Calculated properties

compound  symmetry  case  experiment  method  remark  volume [Å³ per atom]
trigonal Ta3Ti2WN6  P3  (0001) in-plane biaxial strain of +1.2%  -  PBE  -  11.3
Nb2CrSe4  C2/m  -  volume 19.17 Å³/atom (diffraction)  r2SCAN  doubtful  18.9
trigonal AlScInN3  P3m1  -  -  PBE  -  11.0
tetragonal Hf5SiN8  I-4  under 2 GPa pressure  -  PBE  -  12.9
trigonal ordered Ge0.25Si0.75  P3m1  -  -  MACE-MPA-0 (machine-learned potential)  -  21.2
orthorhombic ordered In0.5Ga0.5P0.5Sb0.5  Pmm2  -  -  PBE  -  28.1
Sn3C  P3m1  -  -  PET-OMat-S (machine-learned potential)  -  24.1
Sc4Se3Te3  Cm  -  -  LDA  -  22.9
Mo3NbN4  Cmmm  -  -  PET-OMAD-S (machine-learned potential)  -  10.0
VSnS4  Cmmm  -  -  AM05  -  20.6
monoclinic ordered SnS1.25Se0.75  Cm  (001) in-plane biaxial strain of -2.4%  -  SevenNet-0 (machine-learned potential)  -  24.9
tetragonal ordered GaP0.5Sb0.5  P-4m2  P-4m2 ordered phase, 33% dissimilar pairs  -  SevenNet-0 (machine-learned potential)  -  24.8